Simulation summary

hcp Dy / rVV10 / modulus of elasticity in shear (isotropic): 25.2 GPa / polycrystalline elastic modulus E: 63.1 GPa / isotropic transverse contraction ratio: 0.254 / elastic constant C11: 72.5 GPa / elastic constant C12: 22.4 GPa / elastic constant C13: 27.4 GPa; vs expt.: shear modulus 25.5 GPa (hcp), Young's modulus 63.11 GPa, Poisson's ratio 0.24 (298 K), C11 74.7 GPa (hcp, single crystal, 298 K), C12 25.3 GPa (single crystal, 300 K), C13 22.1 GPa (α, hcp, 300 K)
trigonal Mn4Nb2O9 (P-3c1) / DFT-HSE06 / computed bandgap energy: 3.64 eV
tetragonal TlInTe2 (I4/mcm) / rVV10 / atomic volume: 34.5 A^3/atom; vs expt.: volume 32.28 Å³/atom (diffraction)
L12 PdAu3 (Pm-3m) / HSEsol / unit-cell parameter a: 4.024 Å
chalcopyrite ZnGeP2 (I-42d) / DFT-PBE (remark: without LO-TO splitting) / highest optical phonon frequency at Γ: 373 cm⁻¹; vs expt.: highest zone-centre phonon 399 cm⁻¹ (optical phonon spectroscopy)
tetragonal BaTiO3 (P4mm) / DFT-r2SCAN / unit-cell parameter a: 3.983 Å / c: 4.135 Å; vs expt.: a = 3.994 Å (tetragonal perovskite, 300 K, powder XRD)
IrGe (Pnma) / vdW-DF-cx / ΔHf: -0.31 eV per atom; vs expt.: formation enthalpy -66.2 kJ/mol (by direct synthesis calorimetry)
tetragonal EuPd2Si2 (I4/mmm) / RPBE (remark: without LO-TO splitting) / highest optical phonon frequency at Γ: 336 cm⁻¹; vs expt.: highest zone-centre phonon 339 cm⁻¹ (tetragonal ThCr2Si2-type, single crystal, 300 K, Raman scattering)
Fe2GeO4 (Fd-3m) / revPBE+D3 (remark: D3 may have made this false) / atomic volume: 10.7 A^3/atom; vs expt.: volume 10.63 Å³/atom (diffraction)
2H-WSe2 (P63/mmc) / PBE0 / computed min. direct gap: 2.64 eV; vs expt.: smallest direct gap 1.69 eV (as the energy of the A exciton, extrapolated to 0 K, by reflectance contrast spectroscopy, on a flake 20 nm thick)
orthorhombic LaGaO3 / r2SCAN+D3 / unit-cell parameter a: 5.481 Å / unit-cell parameter b: 7.754 Å / c: 5.510 Å; vs expt.: a = 5.486, b = 7.764, c = 5.514 Å (diffraction, on the paper's own axes)
rutile ZnF2 / DFT-PBE / unit-cell parameter a: 4.801 Å / c: 3.174 Å; vs expt.: a = 4.7, c = 3.13 Å (rutile)